DFT results

Task: estimate the r²SCAN result for Ge$_3$Si [C2/m, No. 12].
Answer: volume 22.1 A^3/atom

Task: estimate the PBE+D3(BJ) result for low quartz (silica).
Answer: volume 12.1 A^3/atom
Experimentally, it has a volume of 12.58 Å³/atom (298 K, diffraction).

Task: estimate the SevenNet-0 (machine-learned potential) result for GaAl$_3$N$_4$ [P3m1, No. 156].
Answer: volume 10.9 A^3/atom

Task: estimate the PET-OMat-S (machine-learned potential) result for Pd$_2$GeSi [P2$_1$/m, No. 11] (uniaxially strained by +1.5% along [010]).
Answer: volume 15.9 A^3/atom

Q: What does PBEsol give for SnGeSi3 [R3m]?
A: The volume is 23.2 A^3/atom.

Task: estimate the PBEsol result for Ni$_4$SiGe$_3$ [Pm, No. 6] (uniaxially strained by +2% along [001]).
Answer: volume 12.9 A^3/atom

Q: What does rVV10 give for InAl2Sb3 [P3m1]?
A: The volume is 25.7 A^3/atom.

Q: What does PBE give for Sr$_2$Pd$_2$In [C2/c, No. 15] (uniaxially strained by +1.6% along [001])?
A: The volume is 26.5 A^3/atom.
In experiments on unstrained Sr2Pd2In (C2/c), the volume is 25.54 Å³/atom (diffraction).

Q: What does PBE give for anatase titanium dioxide ((001) biaxial strain, ε = -1.2%)?
A: The volume is 11.6 A^3/atom.
In the lab, unstrained TiO2 (I41/amd) shows a volume of 11.37 Å³/atom (298 K, diffraction).

Task: estimate the PET-OMat-S+D3(BJ) (machine-learned potential) result for MgZnSe$_2$ [P6$_3$mc, No. 186] ((0001) biaxial strain, ε = +2.4%).
Answer: volume 25.0 A^3/atom

Q: What does PBE give for WMoAsP [Pmm2, No. 25]?
A: The volume is 15.5 A^3/atom.

Task: estimate the LDA result for Ba$_4$Bi$_3$ [I-43d, No. 220].
Answer: volume 40.2 A^3/atom
Experimentally, it has a volume of 41.94 Å³/atom (diffraction).

Task: estimate the PBEsol result for CsCu$_4$S$_3$ [P4/mmm, No. 123].
Answer: volume 18.1 A^3/atom

Task: estimate the MACE-MPA-0 (machine-learned potential) result for TiWRu$_2$ [P4/mmm, No. 123] ((001) biaxial strain, ε = -1.5%).
Answer: volume 14.3 A^3/atom

Q: What does PBE give for copper antimony diselenide [R3m, No. 160] (under 0.5 GPa pressure)?
A: The volume is 26.5 A^3/atom.

Q: What does MEAM (force field) give for Co$_3$Mn [Pm-3m, No. 221] ((001) biaxial strain, ε = +1%)?
A: The volume is 11.3 A^3/atom.

Q: What does PET-OMAD-S (machine-learned potential) give for AuAg$_3$In$_2$ [P-6m2, No. 187] (under 2 GPa pressure)?
A: The volume is 18.2 A^3/atom.

Q: What does rev-vdW-DF2 give for ZrSi$_4$C$_3$Ge$_2$ [R3m, No. 160]?
A: The volume is 14.4 A^3/atom.

Task: estimate the PET-OMat-S+D3(BJ) (machine-learned potential) result for sodium lanthanum titanate [P4/mmm, No. 123] ((110) biaxial strain, ε = -1%).
Answer: volume 11.6 A^3/atom

Task: estimate the optB88-vdW result for WMoS$_2$Te$_2$ [P-6m2, No. 187].
Answer: volume 22.4 A^3/atom

Task: estimate the PBE result for NiAl4 [R-3m].
Answer: volume 14.9 A^3/atom

Q: What does EAM (force field) give for Ti$_3$Mo$_3$Co$_7$ [R3m, No. 160] ((11-20) biaxial strain, ε = +0.75%)?
A: The volume is 13.9 A^3/atom.

Task: estimate the MACE-MPA-0 (machine-learned potential) result for hexagonal cadmium telluride.
Answer: volume 36.9 A^3/atom
Experiment gives CdTe (F-43m) a volume of 34.01 Å³/atom (diffraction).

Q: What does PET-OMat-S+D3(BJ) (machine-learned potential) give for YAl2InN4 [Pmm2]?
A: The volume is 10.9 A^3/atom.